Simulation summary

| Compound | Space group | Case | measured | Theory | Volume [Å³ per atom] |
|---|---|---|---|---|---|
| dhcp aluminum | P6₃/mmc, no. 194 | - | Al (Fm-3m): volume 16.41 Å³/atom (diffraction) | r²SCAN | 15.9 |
| zirconium hafnium molybdenum silicide (ZrHfMo₂Si₄) | Pmm2, no. 25 | - | - | r²SCAN | 16.4 |
| stannite-type HgCu₂SiTe₄ | - | - | - | PBE | 29.0 |
| LaFeO3 | Pm-3m | at 20 GPa | LaFeO3 (Pnma) at ambient pressure: volume 12.14 Å³/atom (275 K, diffraction) | PBEsol | 10.1 |
| MgCd5O6 | P31m | - | - | PBEsol | 15.3 |
| yttrium scandium aluminum nitride (YSc₂AlN₄) | R3m, no. 160 | - | - | PBE | 11.6 |
| magnesium hafnium tantalum oxide (MgHfTa₂O₈) | C2, no. 5 | -0.5% uniaxial strain along [001] | - | SevenNet-l3i5 (machine-learned potential) | 11.3 |
| tin tungsten sulfide (SnWS₄) | P2/m, no. 10 | at 2 GPa | - | rev-vdW-DF2 | 20.0 |
| strontium cadmium arsenide (SrCd₂As₂) | P3̄m1, no. 164 | +1.2% biaxial strain in the (0001) plane | - | PBEsol | 25.5 |
| 2H-copper scandium oxide | P6₃/mmc, no. 194 | -3% biaxial strain in the (0001) plane | unstrained CuScO2 (P63/mmc): volume 12.79 Å³/atom (250 K, diffraction) | PET-OMat-S (machine-learned potential) | 12.5 |
| Fe-Mn compound Fe₁₃Mn₃ | P4/mmm, no. 123 | -0.75% biaxial strain in the (001) plane | - | PBEsol | 10.7 |
| γ-CuTi | - | -1.5% uniaxial strain along [110] | unstrained CuTi (P4/nmm): volume 14.22 Å³/atom (diffraction) | EAM (force field) | 14.8 |
| zinc metastannate (ZnSnO₃) | P2/c, no. 13 | - | - | r²SCAN | 11.1 |
| Nb₂VCN₂ | I4mm, no. 107 | - | - | PBE | 10.4 |
| Ir-Au compound IrAu | Pm3̄m, no. 221 | - | - | r²SCAN | 16.0 |
| Co-Pt-Ni compound Co₆PtNi | P4/mmm, no. 123 | - | - | PBEsol | 11.1 |
| cadmium mercury zinc sulfide (CdHg₂ZnS₄) | Amm2, no. 38 | - | - | PET-OMAD-S+D3(BJ) (machine-learned potential) | 22.8 |
| manganese aluminum oxide (MnAl₄O₇) | C2/c, no. 15 | - | - | PBE+U | 12.1 |
| hafnium tantalum aluminum carbide (HfTaAlC) | P3̄m1, no. 164 | P-3m1 order with 17% unlike pairs | - | r²SCAN | 15.3 |
| Al₂In₂N₃P | Pmm2, no. 25 | -1.5% uniaxial strain along [100] | - | PET-OMAD-S (machine-learned potential) | 14.7 |
| cadmium zinc sulfide (CdZnS₂) | R3̄m, no. 166 | - | - | PET-OMat-S (machine-learned potential) | 18.7 |
| Ta-W compound TaW | P2/m, no. 10 | - | - | PET-OMAD-S (machine-learned potential) | 16.6 |
| Co-Au-Cu-Sn compound CoAuCu₂Sn₄ | P3m1, no. 156 | at 3 GPa | - | LDA | 17.7 |
| wurtzite SiGe | P63mc | +3% biaxial strain in the (0001) plane | - | LDA | 22.1 |